Simulation summary

Q: What does AM05 give for antifluorite magnesium germanide?
A: The average volume per atom is 21.6 Å³/atom.

Task: estimate the vdW-DF-cx result for Cu2CN2 (space group I4/mmm).
Answer: average volume per atom 12.1 Å³/atom

Task: estimate the rSCAN result for orthorhombic GaB$_{5}$As$_{6}$ (space group Pmm2, no. 25).
Answer: average volume per atom 15.0 Å³/atom

Task: estimate the PET-OMat-S (machine-learned potential) result for orthorhombic nickel chromate (space group Cmcm, no. 63).
Answer: average volume per atom 12.1 Å³/atom
Experiment gives it a volume of 11.57 Å³/atom (diffraction).

Task: estimate the rev-vdW-DF2 result for trigonal InAuB$_{2}$C$_{2}$ (space group P$\bar{3}$m1, no. 164).
Answer: average volume per atom 11.6 Å³/atom

Task: estimate the rSCAN result for cubic strontium hafnate (space group Pm$\bar{3}$m, no. 221).
Answer: average volume per atom 13.8 Å³/atom

Task: estimate the AM05 result for LaScNb2O8 (space group I-4).
Answer: average volume per atom 12.3 Å³/atom

Task: estimate the DFT (PBE) result for orthorhombic Sn$_{2}$ZrTiO$_{6}$ (space group Pmm2, no. 25) (+2% uniaxial deformation along [001]).
Answer: average volume per atom 14.6 Å³/atom

Q: What does rigid-ion Morse (force field) give for trigonal dicalcium silicate (space group P$\bar{3}$m1, no. 164)?
A: The average volume per atom is 13.2 Å³/atom.
As measured, Ca2SiO4 (P21/c) has a volume of 12.37 Å³/atom (diffraction).

Q: What does DFT (PBE) give for C14 HfOs$_{2}$ (+0.75% uniaxial deformation along [11$\bar{2}$0])?
A: The average volume per atom is 16.8 Å³/atom.

Q: What does optB88-vdW give for SnGeSi (space group P3m1) (+2.4% uniaxial strain along [0001])?
A: The average volume per atom is 27.3 Å³/atom.

Q: What does r2SCAN meta-GGA give for monoclinic SnPbCd$_{2}$Zn$_{4}$Te$_{8}$ (space group Pm, no. 6) (+1.2% (010) biaxial strain)?
A: The average volume per atom is 33.2 Å³/atom.

Q: What does SevenNet-0 (machine-learned potential) give for monoclinic antimony pentoxide (space group P2$_{1}$/c, no. 14) (under 5 GPa pressure)?
A: The average volume per atom is 11.4 Å³/atom.
As measured, Sb2O5 (C2/c) at ambient pressure has a volume of 11.37 Å³/atom (diffraction).

Task: estimate the r2SCAN meta-GGA result for tetragonal BaCaTi$_{2}$O$_{6}$ (space group P4/mmm, no. 123) (+0.8% uniaxial deformation along [110]).
Answer: average volume per atom 12.2 Å³/atom

Q: What does DFT (PBEsol) give for spinel zirconium(IV) nitride?
A: The average volume per atom is 13.4 Å³/atom.
In the lab, Zr3N4 (I-43d) shows a volume of 10.94 Å³/atom (diffraction).

Q: What does PET-MAD-S 1.6 (machine-learned potential) give for monoclinic TaVO$_{5}$ (space group Pm, no. 6)?
A: The average volume per atom is 12.5 Å³/atom.
When TaVO5 (Pnma) is measured, the volume is 16.19 Å³/atom (diffraction).

Task: estimate the DFT (PBEsol) result for trigonal ZrCrN$_{2}$ (space group P$\bar{3}$m1, no. 164) (remark: not the ground state).
Answer: average volume per atom 10.4 Å³/atom

Q: What does optB88-vdW give for InAlAsSb (space group P3m1)?
A: The average volume per atom is 30.0 Å³/atom.

Task: estimate the DFT-LDA result for tetragonal InYAl$_{2}$N$_{4}$ (space group P$\bar{4}$2m, no. 111).
Answer: average volume per atom 13.0 Å³/atom

Q: What does r2SCAN meta-GGA give for trigonal Hf$_{2}$WMo$_{3}$N$_{6}$ (space group P3m1, no. 156) (under 1.5 GPa pressure)?
A: The average volume per atom is 10.6 Å³/atom.

Task: estimate the DFT (PBEsol) result for rhombohedral La$_{2}$WTe$_{6}$ (space group R$\bar{3}$, no. 148) (under 1.5 GPa pressure).
Answer: average volume per atom 29.8 Å³/atom

Q: What does GFN1-xTB (tight binding) give for wurtzite gallium arsenide (+3% (0001) biaxial strain)?
A: The average volume per atom is 25.2 Å³/atom.
Measurements on unstrained GaAs (F-43m) find a volume of 22.59 Å³/atom (diffraction).

Q: What does SevenNet-0 (machine-learned potential) give for monoclinic Al$_{3}$As$_{2}$Sb (space group Cm, no. 8)?
A: The average volume per atom is 25.5 Å³/atom.

Task: estimate the PET-OMat-S+D3(BJ) (machine-learned potential) result for Ga4Se3S (space group P3m1) (-1% uniaxial strain along [1-100]).
Answer: average volume per atom 23.6 Å³/atom